DFT results

crystal	space group	case	experiment	functional	remark	result
ZrSSe	P3m1, No. 156	-2.4% [11-20] uniaxial strain	-	PBE+D3(BJ)	without LO-TO splitting	top zone-centre optical mode 316 cm⁻¹
PbSi3C4	P3m1, No. 156	-	-	DFT-PBE	-	compression modulus 168 GPa
Rb3NaMg4F12	Im-3m, No. 229	(111) in-plane biaxial strain of +0.75%	-	DFT-PBE	-	CBM effective mass 0.50 m_e
Mn2Co3Ni3	P-4m2, No. 115	under uniaxial strain of +2% in the [001] direction, other dimensions fixed	-	DFT-PBE	-	net magnetization 1.36 μ_B/atom
GeSi2	P-3m1	+2.4% uniaxial strain along [1-100]	-	DFT-PBEsol	-	V/N 21.1 Å³/atom
CsTlF3	Fm-3m, No. 225	(110) in-plane biaxial strain of +0.8%	-	DFT-PBE	-	V/N 23.2 Å³/atom
Na4SrSe2I2	P4/mmm, No. 123	-	-	DFT-PBEsol	-	V/N 34.9 Å³/atom
SiC	P3m1, No. 156	-	SiC (R3m): volume = 10.33 Å³/atom (diffraction)	DFT-PBE	-	V/N 10.9 Å³/atom
GaN	-	-	band gap = 3.51 eV (wurtzite, 2 K)	GW (G0W0@PBE)	-	calculated bandgap 3.12 eV
In2Si2O7	C2/m, No. 12	-	volume = 11.89 Å³/atom (300 K, diffraction)	DFT-r2SCAN	-	V/N 12.0 Å³/atom
HfSn3S8	P2/m, No. 10	(001) in-plane biaxial strain of +0.5%	-	PBE+D3(BJ)	doubtful: the gap is so narrow that the bands may be crossed or inverted	calculated bandgap 0.09 eV
Co2PtPd	Cmmm, No. 65	non-spin-polarized	-	DFT-PBE	-	V/N 13.0 Å³/atom
MnCoPtNi	Pmmm, No. 47	-	-	revPBE	-	net magnetization 1.13 μ_B/atom
AgBiPCl	Pmn2_1, No. 31	+1.5% [100] uniaxial strain	-	SevenNet-l3i5+D3(BJ) (machine-learned potential)	-	total energy per atom referenced to zero strain 0.630 meV per atom; uniaxial tensile stress (negative in compression) 0.592 GPa
SrY2CoO5	Immm, No. 71	-	-	DFT-PBEsol	-	minimum optical phonon frequency ω_min at the Γ point (imaginary modes negative) -39.15 cm⁻¹
Mg3Zn3SSe5	Cm	+0.75% biaxial strain in the (001) plane	-	PET-OMAD-S (machine-learned potential)	-	total energy per atom referenced to zero strain 0.845 meV per atom; half-trace of the in-plane stress tensor (compression negative) 0.744 GPa